Calculated properties

At the DFT (PBE) level, tetragonal SRO (space group I4/mcm) shows an E_form of -1.80 eV atom⁻¹.

According to DFT (PBEsol), PdPtGe (space group Pm) has an E_form of -0.50 eV atom⁻¹.

According to r2SCAN meta-GGA, Mg₄SnSiO₈ (space group F4̄3m) (remark: doubtful: it includes the strain energy of another functional's geometry) has an E_form of -2.78 eV atom⁻¹.

At the optB88-vdW level, ScNbS₄ (space group P2/m) shows an E_form of -1.61 eV atom⁻¹.

According to DFT-LDA, CuAsN₂ (space group I4̄2d) (remark: doubtful) has an E_form of 0.19 eV atom⁻¹.

According to DFT (PBE), HfAl (space group P6̄m2) has an E_form of -0.20 eV atom⁻¹. As measured, HfAl (Cmcm) has a formation enthalpy of -79.79 kJ/mol (direct synthesis calorimetry).

At the MACE-MPA-0 (machine-learned potential) level, ordered Sc₀.₆In₀.₄N (space group Immm) shows an E_form of -1.05 eV atom⁻¹.

According to r2SCAN meta-GGA, ordered Ta₀.₅Nb₀.₅W₆ (space group Cmmm) has an E_form of -0.03 eV atom⁻¹.

According to optB88-vdW, TaMoS4 (space group Cm) has an E_form of -1.19 eV atom⁻¹.

At the DFT (PBE) level, Ca₃MgF₈ (space group Pm3̄m) shows an E_form of -3.74 eV atom⁻¹.

At the PBE+D3(BJ) level, Sn4S2TeSe5 (space group Pm) shows an E_form of -0.36 eV atom⁻¹.

According to DFT (PBEsol), AlGaP₂O₈ (space group C2) has an E_form of -2.43 eV atom⁻¹.

According to r²SCAN+D3(BJ)-ATM+SOC, a 2D form of PdPtCl₄ (remark: doubtful: it includes the strain energy of another functional's geometry) has an E_form of -0.54 eV atom⁻¹.

According to DFT (PBE), HfNiSi₂ (space group Pmn2₁) (remark: doubtful: it includes the strain energy of another functional's geometry) has an E_form of -0.56 eV atom⁻¹.

According to optB86b-vdW, GeBiSbTe₄ (space group R3m) (remark: doubtful: it includes the strain energy of another functional's geometry) has an E_form of -0.14 eV atom⁻¹.

According to optB88-vdW, VW (space group Cmmm) (remark: doubtful: it includes the strain energy of another functional's geometry) has an E_form of -0.07 eV atom⁻¹.

According to MACE-MPA-0 (machine-learned potential), SrCaSn₂O₆ (space group Fm3̄m) has an E_form of -2.28 eV atom⁻¹.

At the optB86b-vdW level, a 2D form of PbSnSe₂Te (space group R3m) (1L) (remark: doubtful: it includes the strain energy of another functional's geometry) shows an E_form of -0.19 eV atom⁻¹.

According to r2SCAN meta-GGA, Pb₄S₂SeTe (space group C2/m) has an E_form of -0.62 eV atom⁻¹.

At the PET-MAD-S 1.6 (machine-learned potential) level, Si₂CGe (space group P3m1) shows an E_form of 0.34 eV atom⁻¹.

At the BLYP level, Ta3Mo2 (space group Fmmm) (remark: doubtful: it includes the strain energy of another functional's geometry) shows an E_form of -0.01 eV atom⁻¹.

At the revTPSS level, Mn₂AgAl (space group P4/mmm) (remark: not the ground state; doubtful: it includes the strain energy of another functional's geometry) shows an E_form of 0.08 eV atom⁻¹.

At the LAK level, Y₂ScGaAlN₅ (space group Cm) (remark: doubtful: it includes the strain energy of another functional's geometry) shows an E_form of -1.27 eV atom⁻¹.

At the DFT (PBE) level, Ga₃AlAs₂Bi₂ (space group Cm) shows an E_form of -0.15 eV atom⁻¹.

According to PBE+D3(BJ), MoSTe (space group P3m1) has an E_form of -0.60 eV atom⁻¹.

According to PET-MAD-S 1.6+D3(BJ) (machine-learned potential), a 2D form of TiPt₂S₂Se₄ (space group Cm) (1L) has an E_form of -0.65 eV atom⁻¹.

At the DFT (PBEsol) level, InGa₂AlO₆ (space group Cm) shows an E_form of -2.14 eV atom⁻¹.

According to WC, CaPbZrTiO6 (space group Pm) has an E_form of -2.85 eV atom⁻¹.

At the SevenNet-l3i5+D3(BJ) (machine-learned potential) level, Ba₃TaNbO₈ (space group R3m) shows an E_form of -2.95 eV atom⁻¹.

According to MACE-MPA-0 (machine-learned potential), Mg₆TeSeO₁₂ (space group R3̄) has an E_form of -2.19 eV atom⁻¹.

At the SevenNet-0 (machine-learned potential) level, TiSiO₄ (titanium orthosilicate) (space group C2) shows an E_form of -2.96 eV atom⁻¹.

According to MACE-MPA-0+D3(BJ) (machine-learned potential), a 2D form of ordered Ge₀.₅Si₀.₅P (space group Cm) (1L) has an E_form of 0.03 eV atom⁻¹.